Simulation summary

* A15 Nb3Sb, -1.2% biaxial strain in the (001) plane: LDA (remark: without LO-TO splitting) top zone-centre optical mode 260 cm⁻¹ [experiment: unstrained Nb3Sb (Pm-3n): highest zone-centre phonon 264.6 cm⁻¹ (single crystal, 33 K, Raman scattering)]
* AuSn2Sb2 [P-3m1], at 2 GPa: PBE volume per atom 25.0 Å³/atom
* PSe2F [Amm2]: PET-MAD-S 1.6 (machine-learned potential) (remark: without LO-TO splitting) top zone-centre optical mode 825 cm⁻¹
* AlGaAs2 [P-4m2], on the lattice of AlGaP2: HSE06@PBE theoretical direct gap E_g,dir 1.976 eV